Computed values

compound & space group & system & method & result & measured \\
\hline
rock-salt ZrC & Fm-3m & +2% uniaxial strain along [111] & CHGNet 0.3.0 (machine-learned potential) & cell volume per atom 13.3 Å³ per atom & unstrained ZrC (Fm-3m): volume 12.98 Å³/atom (298 K, diffraction) \\
beta-KrF2 & P42/mnm & - & r²SCAN+rVV10 & formation energy per atom -0.09 eV/atom & KrF2 (solid): formation enthalpy 20 kJ/mol (298 K) \\
InGa4As5 & I-4m2 & on the lattice of InGa4P5 & DFT-HSE06 & calculated bandgap energy 1.75 eV & Ga0.8In0.2As (alloy, F-43m): band gap 1.13 eV (film, 300 K, direct; epitaxial single crystal on (100) GaAs, n = 1e17-1e18 cm-3, electroreflectance) \\
trigonal Mg$_{6}$Ag$_{2}$Pd intermetallic & P$\bar{3}$m1 & - & DFT-PBEsol & cell volume per atom 18.4 Å³ per atom & - \\